Calculated properties

Sr3Bi5O12 [Ia-3d] was studied in HSE, where its calculated energy gap equals 0.00 eV. Mg6GeO8 [Fm-3m] was studied in HSE06+D3, where its calculated energy gap equals 6.48 eV. Within r²SCAN+rVV10, PbGe3Te4 [R3m] is found to have a calculated energy gap of 0.67 eV. Ba3Sr5MnTi7O24 [Cm] was studied in r²SCAN+U, where its calculated energy gap equals 2.07 eV. CdGa4P4S [R3m] was studied in HSE06+D3, where its calculated energy gap equals 2.33 eV. 1:2 ordered perovskite barium magnesium niobate was studied in DD-r²SCANH with spin-orbit coupling, where its calculated energy gap equals 5.10 eV. AgScS2 [R3m] was studied in HSE, where its calculated energy gap equals 2.22 eV. Hg4BeS5 [I-4] was studied in r²SCAN, where its calculated energy gap equals 0.60 eV. Within HSE, K2TeOF4 [Cmcm] is found to have a calculated energy gap of 6.41 eV. zinc-blende magnesium telluride was studied in G0W0 with spin-orbit coupling, where its calculated energy gap equals 3.93 eV. Measurements on it find a band gap of 3.5 eV (quoted in the Experimental column of Table 1). Within HSE, cubic sodium tetraselenophosphate [I-43m] is found to have a calculated energy gap of 2.01 eV. YSb3Se6 [P21/m] (no spin) was studied in r²SCAN+rVV10, where its calculated energy gap equals 0.98 eV. MnMoN2 [Pbcm] was studied in HSE, where its calculated energy gap equals 1.24 eV. Within r²SCAN+rVV10, In4(P2S6)3 [P21/c] is found to have a calculated energy gap of 1.93 eV. Within HSE, Er5CuS4 [C2/m] (remark: 4f levels left out) is found to have a calculated energy gap of 0.00 eV. ordered Mg0.8Hg0.2S [Cmc21] was studied in r²SCANh, where its calculated energy gap equals 3.39 eV. Within HSE, Tl2Hg3Se4 [C2/c] is found to have a calculated energy gap of 1.80 eV. Measurements on Tl2Hg3Se4 (C2/c) find an optical gap of 1.57 eV (at an unstated temperature). calcium metatantalate [Pbcn] was studied in HSE, where its calculated energy gap equals 6.06 eV. In the lab, CaTa2O6 (phase not stated) shows a band gap of 4.0 eV. Zr3SnO8 [P2] was studied in G0W0 with spin-orbit coupling, where its calculated energy gap equals 5.68 eV. Within HSE, BeGaAlTe4 [I-4] is found to have a calculated energy gap of 1.77 eV. Within HSE, spinel CuAl5S8 is found to have a calculated energy gap of 2.48 eV. Within HSE, Sr5Ta4O15 [P-3c1] is found to have a calculated energy gap of 5.00 eV. Measurements on Sr5Ta4O15 (hexagonal, P-3m1) find a band gap of 4.75 eV (powder). Within HSE, ordered In0.75Al0.25P [P-43m] is found to have a calculated energy gap of 2.07 eV. As measured, In0.75Al0.25P (alloy, P63mc) has a band gap of 2.05 eV (nanostructure, 300 K, cathodoluminescence). silicon disulfide [P21/c] was studied in HSE, where its calculated energy gap equals 4.07 eV.